MgCu₂Zn₆ (Immm, No. 71) by DFT (r2SCAN) -> N_3d(EF) of Cu in states/(eV·Cu atom) 0.072, N_3d(EF) of Zn in states/(eV·Zn atom) 0.005
9R Li (R3̄m, No. 166) by DFT (r2SCAN) -> L* value 98, color coordinate a* 0.00, colour coordinate b* 0.00, chroma C* 0.00
AgPdO₃ (Cmmm, No. 65) by DFT (r2SCAN) -> N_4d(EF) of Ag in states/(eV·Ag atom) 0.55, N_4d(EF) of Pd in states/(eV·Pd atom) 0.31, N_2p(EF) of O in states/(eV·O atom) 0.36
BaLa₂Ag (P4mm, No. 99) by DFT (r2SCAN) -> ε2 at 0.5 eV excluding the intraband (Drude) term 61, ε2 at 0.75 eV excluding the intraband (Drude) term 42, ε2 at 1 eV excluding the intraband (Drude) term 37, ε2 at 1.25 eV excluding the intraband (Drude) term 31, ε2 at 1.5 eV excluding the intraband (Drude) term 23, ε2 at 2 eV excluding the intraband (Drude) term 14
Tl₂Sr₃Br₈ (C2/m, No. 12) by r²SCAN+rVV10 -> principal EFG component Vzz at the Tl site -3.53 ×10²¹ V/m², EFG asymmetry parameter η at the Tl site 0.48
KNa2BiCl6 (R3) by r²SCAN+rVV10 -> average volume of potassium atoms by Bader partitioning 21.3 Å3, average volume of sodium atoms by Bader partitioning 9.2 Å3, average volume of bismuth atoms by Bader partitioning 20.9 Å3, average volume of chlorine atoms by Bader partitioning 35.6 Å3
K₂Ti(IO₃)₆ (R3̄, No. 148) by hybrid DFT (HSE06) -> theoretical smallest direct band-gap energy Eg,dir 4.15 eV, theoretical E_gap with SO coupling 3.98 eV, theoretical lowest direct energy gap with spin–orbit effects 4.12 eV
CaFeGe2O6 (C2/c) by r²SCAN+U -> theoretical smallest direct band-gap energy Eg,dir 1.48 eV
RbKCaCl4 (I4mm) by r²SCAN+rVV10 -> theoretical smallest direct band-gap energy Eg,dir 5.60 eV
Co₂₄Pt₅ (I4̄3m, No. 217) by DFT (r2SCAN) -> Co spin moment magnitude (with SOC) 1.99 Bohr magnetons, Pt spin moment magnitude (with SOC) 0.30 Bohr magnetons, spin contribution to the total magnetic moment with SOC 46.12 μB per formula unit
C₁₃H₂₀O₅ (P2₁, No. 4) by r²SCAN + spin-orbit coupling -> VB spin splitting 0.00 meV, energy separation of the spin-split conduction bands 0.00 meV
LaPd₄Sn₁₂ (Im3̄, No. 204) by DFT (r2SCAN) (remark: metallic, and in good metals electrons carry most of the heat) -> ratio of bulk to shear moduli (K/G) 4.57, longitudinal sound velocity 3.63 km/s, transverse sound velocity 1.49 km/s, average sound velocity 1.69 km/s, T_Debye 172 K, minimal lattice thermal conductivity (k_min) 0.43 W/(m·K)
Zr₅CdPb₃ (P6₃/mcm, No. 193) by DFT (r2SCAN) -> mean imaginary part of the interband dielectric function from 800 to 2500 nm 26
La₂MgGa (Cmcm, No. 63) by DFT (r2SCAN) -> (ρλ)_max (worst transport axis) 44.3 ×10⁻¹⁶ Ω m²
Sc₂Mn₃Ir (P6₃/mmc, No. 194) by r²SCAN + spin-orbit coupling -> magnetocrystalline anisotropy energy per unit volume 6.26 MJ/m³, magnetocrystalline anisotropy energy 1.3 meV per magnetic atom, anisotropy field 54 T, magnetic hardness parameter κ 9.66, BH_max limit 17 kJ/m³, spin-only magnetisation 0.29 T
tetragonal TiSnO₃ by DFT (r2SCAN) -> compression modulus 75 GPa [experimental value: TiSnO3 (R-3): bulk modulus 23 GPa (synchrotron powder diffraction in a diamond anvil cell to 19 GPa)]